Calculated properties

Formula  Symmetry  System  Functional  Remark  Computed band gap [eV]  expt.
CaNi4In6  P-6m2, no. 187  -  r2SCAN  -  0.00  -
pyrite-type PbO2  -  -  HSE06  -  0.00  PbO2 (β, P42/mnm): optical gap 1.7 eV
Sc4ZrN4  I4/m, no. 87  -  PBEsol  -  0.00  -
Rb2CeO3  C2/m, no. 12  -  r2SCAN  -  2.49  -
layered perovskite Ca2Nb2O7  P2_1, no. 4  -  r2SCANh  -  4.46  Ca2Nb2O7 (phase not stated): band gap 4.3 eV (powder)
Hf5Te4  I4/m, no. 87  -  r2SCAN+rVV10  -  0.00  -
Li3PS4  I-42m, no. 121  -  HSE06  -  4.04  -
NiVO4  C2/c, no. 15  -  r2SCAN  -  0.60  -
ZrIrBi  F-43m, no. 216  start: r²SCAN  GW (G₀W₀@r2SCAN)  -  0.76  -
delafossite CuInO2  R-3m  -  r2SCAN+U  -  0.95  -
beta-NaFeO2-type MgSiN2  -  -  DD-r2SCANH  -  6.60  band gap 5.6 eV (wurtzite-type superstructure, orthorhombic, powder, X-ray absorption and emission spectroscopy)
Ta3VO8  Cm, no. 8  -  r2SCAN  -  0.00  -
CuBSeS  Cc, no. 9  -  HSE06  -  2.37  -
CdGa4As4S  Cm, no. 8  -  HSE06  -  1.43  -
Y2CdS4 thiospinel  -  -  HSE06  -  2.11  -
CuZn2AlSe4  I-42m, no. 121  -  r2SCAN  -  1.46  -
MgZn4Te5  P3m1, no. 156  -  DD-r2SCANH with spin-orbit coupling  -  2.28  -
Al(SO4)F  P-1, no. 2  -  HSE06  -  8.67  -
V2O5  C2/m, no. 12  -  DD-r2SCANH  -  3.69  V2O5 (Pmmn): band gap 2.3 eV
AlF3  Cmcm  -  DD-RSH-CAM  -  15.64  AlF3 (R-3c): band gap 11.0 eV (approximate value)
PbTi(BO3)2  R-3, no. 148  -  HSE06  -  3.97  -
beta-Si3N4  P63/m  -  HSE06 with spin-orbit coupling  -  5.78  Si3N4 (amorphous): band gap 5.0 eV (approximate value)
SmIO5  C2/c, no. 15  -  r2SCAN+rVV10  4f levels left out  1.99  -
Sr4Nb5O15  C2/m, no. 12  -  r2SCAN  -  0.00  -